Calculated properties

When Mg3Sb2As2P2 (Cmm2, no. 35) (uniaxial strain ∥ [010]: +1%) is calculated with vdW-DF-cx, the calculated bandgap is 0.0 eV.
We ran LDA on cubic caesium lead chloride (ε_biax = -0.8% in the (001) plane) and found that its calculated bandgap is 1.8 eV.
We ran HSE06@PBE on Mg2CdZnTe4 (Pm) (Pm order with 62% unlike pairs) and found that its calculated bandgap is 2.1 eV.
We ran GGA-PBEsol on MgSnP2 (I-42d) and found that its calculated bandgap is 1.3 eV.
We ran GW (G0W0 from PBE) on Mg2PI (R3m, no. 160) and found that its calculated bandgap is 2.2 eV.
We ran GGA-PBE on MgRu6As2P2 (Amm2) (+2% biaxial strain in the (001) plane) and found that its calculated bandgap is 0.0 eV.
We ran LAK on SrHfO3 (R3m) (remark: doubtful) and found that its calculated bandgap is 4.5 eV. In the lab, SrHfO3 (cubic perovskite, Pm-3m) shows a band gap of 6.1 eV.
We ran GGA-PBE on CsPbBr2Cl (P4/mmm, no. 123) (+2% biaxial (110) strain at constant perpendicular cell length) and found that its calculated bandgap is 1.9 eV. Experiment gives unstrained CsPbBr2Cl (phase not stated) a band gap of 2.57 eV (polycrystal).
We ran HSE06@PBE on HfZrGe2O8 (I-4m2, no. 119) and found that its calculated bandgap is 6.2 eV.
We ran GGA-PBE on Ni2SiGe (Pmc21) (-2.25% uniaxial strain along [010]) and found that its calculated bandgap is 0.0 eV.
We ran LDA on CoVS4 (Cmmm) and found that its calculated bandgap is 0.0 eV.
We ran LDA on RbNaO (P4/nmm, no. 129) (at a pressure of 1.5 GPa) and found that its calculated bandgap is 1.0 eV.
When CsCl-type ScRu (uniaxial strain ∥ [001]: -3.6%) is calculated with WC, the calculated bandgap is 0.0 eV.
We ran B3PW91 on Al3NP2 (P3m1, no. 156) and found that its calculated bandgap is 1.3 eV.
We ran rVV10 on CuZnO2 (P21/m) and found that its calculated bandgap is 0.0 eV.
When Sc3GaO6 (R3) (+3% biaxial strain in the (11-20) plane, other dimensions held) is calculated with vdW-DF, the calculated bandgap is 4.0 eV.
When magnesium germanium nitride (R3m, no. 160) (ε_biax = +0.8% in the (0001) plane) is calculated with PBE0@PBE, the calculated bandgap is 2.0 eV. Experiment gives MgGeN2 (Pna21) a band gap of 4.28 eV (film, optical transmittance).
When ScAuH2F2 (R3m, no. 160) (at a pressure of 3 GPa) is calculated with PBE+D3(BJ), the calculated bandgap is 0.0 eV.
When Rb2TaNbO6 (Fm-3m) (on the lattice of K2TaNbO6) is calculated with GW (G0W0 from PBE), the calculated bandgap is 2.6 eV.
We ran B3LYP on indium orthovanadate (I41/a, no. 88) and found that its calculated bandgap is 3.4 eV.
When cubic perovskite barium metatitanate is calculated with GW (G0W0 from PBE), the calculated bandgap is 3.0 eV. Experimentally, BaTiO3 (Pm-3m) has a band gap of 3.41 eV (thermal gap from high-temperature equilibrium conductivity (above 600 C), conductivity minimum vs PO2).
When TiHfCN (R3m, no. 160) (fixed TiTaCN cell) is calculated with revTPSS, the calculated bandgap is 0.0 eV.
We ran GGA-PBE on CsTlTiF6 (P3m1, no. 156) (uniaxial strain ∥ [11-20]: -1%) and found that its calculated bandgap is 4.0 eV.
We ran HSE on Bi2Sb2Se3STe2 (Cm) and found that its calculated bandgap is 0.8 eV.
We ran LDA on MgZnO2 (P-4m2) and found that its calculated bandgap is 2.1 eV. As measured, Mg0.5Zn0.5O (alloy) has a band gap of 4.5 eV (film, metastable solid solution).
We ran HSE06@PBE on ruthenium tetraoxide (C2/c, no. 15) (+1.6% strain along the [001] axis, no transverse cell relaxation) and found that its calculated bandgap is 3.7 eV.
We ran GGA-PBEsol on zinc telluride (P63mc, no. 186) (uniaxial strain ∥ [0001]: -1%) and found that its calculated bandgap is 1.3 eV. In the lab, unstrained ZnTe (sphalerite, F-43m) shows a band gap of 2.2 eV.
We ran PBEsol0 on titanium(IV) oxide(B) and found that its calculated bandgap is 5.0 eV. In the lab, it shows a band gap of 3.0 eV (TiO2 (B), n-type).
When Y4N3F3 (P2/m, no. 10) is calculated with PBE0@PBE, the calculated bandgap is 2.7 eV.
We ran HSE06@PBE on AlBP2 (P3m1, no. 156) and found that its calculated bandgap is 1.1 eV.
We ran HSE06@PBE on SrO2 (I4/mmm) and found that its calculated bandgap is 4.9 eV.
We ran PBE0@PBE on hafnium zirconate (R-3m, no. 166) and found that its calculated bandgap is 6.2 eV.